DFT results

Within PBE, orthorhombic KLaSi₄ [Pmmm] is found to have a lattice parameter along the a axis of 3.975 Å, a lattice constant b of 4.677 Å, a cell length c of 7.407 Å, a density of 3.502 g/cc, a mean nearest-neighbour distance of 2.666 Å and a shortest center-to-vertex distance in the La coordination polyhedron of 3.284 Å. As measured, CrSi2 (P6422) has a = 4.43, c = 6.363 Å (polycrystal, 97% dense, powder XRD) and a density of 4910 kg/m³ (C40). hexagonal chromium disilicide [P6₄22] was studied in PBEsol, where its lattice parameter along the a axis equals 4.366 Å, its cell length c equals 6.315 Å, its density equals 5.168 g/cc, its mean nearest-neighbour distance equals 2.453 Å, its shortest center-to-vertex distance in the Si coordination polyhedron equals 2.453 Å and its maximum distance from Si to its first-shell neighbors equals 2.523 Å. Within PBEsol, FeMnSSe [R3m] (+2.4% biaxial strain in the (10-10) plane) is found to have a lattice parameter along the a axis of 3.447 Å, a cell length c of 16.82 Å, a density of 6.247 g/cc, a mean nearest-neighbour distance of 2.336 Å, a shortest center-to-vertex distance in the Mn coordination polyhedron of 2.409 Å and a maximum distance from Mn to its first-shell neighbors of 2.621 Å. In experiments on unstrained LaCo5 (CaCu5 type, P6/mmm), the density is 8.05 g/cm³. Within LDA, orthorhombic LaCo₅ [Cccm] ([010] axis strained uniaxially by -1.2%) is found to have a lattice parameter along the a axis of 4.951 Å, a lattice constant b of 8.333 Å, a cell length c of 7.648 Å, a density of 9.126 g/cc, a mean nearest-neighbour distance of 2.413 Å and a shortest center-to-vertex distance in the La coordination polyhedron of 2.633 Å. rhombohedral Li₂ZrWO₆ [R3] was studied in PBEsol, where its lattice parameter along the a axis equals 5.171 Å, its cell length c equals 13.88 Å, its density equals 5.966 g/cc and its mean nearest-neighbour distance equals 1.953 Å. Experiment gives InSe (phase not stated) a density of 5560 kg/m³. Within PBE+D3(BJ), monoclinic InSe [C2/m] is found to have a lattice parameter along the a axis of 11.85 Å, a lattice constant b of 4.127 Å, a cell length c of 4.504 Å, a density of 6.252 g/cc, a mean nearest-neighbour distance of 2.683 Å and a cell angle beta (conventional cell) of 110.8 °. Within PBEsol, InAl3C3 [P-6m2] (-1.5% uniaxial strain along [1-100]) is found to have a lattice parameter along the a axis of 3.373 Å, a cell length c of 9.444 Å, a density of 4.088 g/cc, a mean nearest-neighbour distance of 2.013 Å, a shortest center-to-vertex distance in the Al coordination polyhedron of 1.958 Å and a maximum distance from Al to its first-shell neighbors of 2.130 Å. In the lab, unstrained PtSe2 (CdI2 type (C6), P-3m1) shows a = 3.72, c = 5.06 Å. In the lab, unstrained PtSe2 (P-3m1) shows a density of 9.53 g/cm³. Within PBE+D3(BJ), 1T-PtSe2 [P-3m1] (+3% biaxial strain in the (0001) plane) is found to have a lattice parameter along the a axis of 3.885 Å, a cell length c of 4.634 Å, a density of 9.679 g/cc, a mean nearest-neighbour distance of 2.553 Å, a shortest center-to-vertex distance in the Pt coordination polyhedron of 2.553 Å and a maximum distance from Pt to its first-shell neighbors of 2.553 Å.